DFT results

SG4 gives La5BiSe4 [#87] a volume of 29 Å³/atom. DFT-HSE06 gives GdMoO4 [#141] a magnetic moment of 1.0 μB/atom. DFT-PBEsol gives CsBe4Sb3 [#123] (fixed CsBe4As3 cell) a computed band gap of 0.0 eV. MACE-MPA-0 (machine-learned potential) gives In3B2SbAs4 [#44] a lowest optical phonon at the zone centre (negative if imaginary) of 23.89 cm⁻¹. r2SCAN+rVV10 predicts that NiSe5SF2 [#1] (remark: doubtful: two programs disagree under rev-vdW-DF2) has a lattice constant a of 4.188 Å. rMS-RPBEl predicts that NaCaTiBiO6 [#216] has a computed smallest direct gap of 1.096 eV. In experiments on V3Ir (Pm-3n), the volume is 13.70 Å³/atom (diffraction). PET-OMat-S (machine-learned potential) gives A15 V3Ir a volume of 14 Å³/atom. DFT-PBEsol predicts that RuGa2 [Fddd] (+1% biaxial strain in the (001) plane) has an energy relative to the unstrained cell of 2.292 meV/atom and a mean in-plane stress, positive in tension of 2.942 GPa. DFT-r2SCAN predicts that Cs2InCrCl6 [#225] (fixed Cs2InCrBr6 cell) has a magnetic moment of 0.3 μB/atom. HSE06+D3 predicts that C6H6Ga2F2O4 [#2] has a computed band gap of 4.6 eV. DFT-HSE06 predicts that Ta2NbGa2 [#127] has a computed band gap of 0.0 eV. MACE-MPA-0 (machine-learned potential) predicts that Lu2NiAl4Si2 [I4/mmm] has a volume of 17 Å³/atom. In the lab, unstrained Au3In (Pmmn) shows a volume of 17.98 Å³/atom (diffraction). DFT-r2SCAN predicts that epsilon-Au3In (biaxial ε∥ = +2.25%, (001) plane) has a volume of 19 Å³/atom. DFT-PBEsol predicts that SrPtH4 [#71] has a bulk modulus of 44 GPa. In experiments on unstrained MgH2 (alpha, rutile type, P42/mnm), the refractive index is 1.95 (at 589.3 nm, in the basal plane, optical measurement). HSE06+BSE gives gamma-MgH2 (ε = +1.6% along [010], all other strain components zero) a refractive index at 589 nm with excitons of 2.195. r2SCAN+D3(BJ) gives ZrTaSnS6 [#8] a shortest distance from Sn to its first shell of neighbours of 2.554 Å and a longest distance from Sn to its first shell of neighbours of 2.636 Å. PET-OMAD-S (machine-learned potential) predicts that Pb3SnS3Se [#160] has a formation energy of -0.5 eV/atom. WC predicts that BaTiS4 [C2/c] (+2% biaxial strain in the (100) plane) (remark: doubtful) has a hole mass (harmonic mean over directions) of 1.053 m_e. PBEsol+D3(BJ) predicts that CaLi2Al [#194] has a density of states within about 0.2 eV of the Fermi level of 0.554 states/eV per atom. As measured, Ni3Ga (Cu3Au type, Pm-3m) has a band gap of 0 eV (a metal, no gap). DFT-HSE06 predicts that Ni3Ga [#139] has a computed band gap of 0.0 eV. DFT-r2SCAN gives Sr3CaS4 [P4/mmm] a formation energy of -2.4 eV/atom. DFT-r2SCAN gives Hf4TiMo [Amm2] (at 2 GPa) a volume of 20 Å³/atom. HSE06+D3(BJ) gives C28H22O2S4 [P21/c] (at 2 GPa) a computed smallest direct gap of 1.865 eV. rVV10 gives C31H19N3 [Cc] (at 1.5 GPa) a longest distance from H to its first shell of neighbours of 1.091 Å and a change in volume of -8.398 %. DFT-PBEsol gives Ni3Ag5 [Cmmm] (no spin) an energy relative to the ferromagnetic start of 1.38 meV per Ni atom. DFT-PBEsol gives RuNi7Si8 [#8] a density of states within about 0.4 eV of the Fermi level of 0.285 states/eV per atom. DFT-PBEsol predicts that HfSi6C7 [Imm2] has an electron effective mass of 0.37 m_e. M06-SX gives InTaO4 [#63] (biaxial ε∥ = -0.8%, (001) plane) a computed smallest direct gap of 5.490 eV. N12 predicts that sigma-phase Ta2Al (biaxial ε∥ = +2.4%, (110) plane) has a density of states within about 0.4 eV of the Fermi level of 0.671 states/eV per atom. PET-OMat-S (machine-learned potential) gives Mg2Mn2S3Te [#160] a volume of 25 Å³/atom. DFT (LDA) gives PtNi2Si4 [#166] a computed band gap of 0.0 eV. r2SCAN+D3(BJ) gives C2H6Cd [P21/c] (at 1 GPa) (remark: doubtful) a hole mass (harmonic mean over directions) of 2.337 m_e.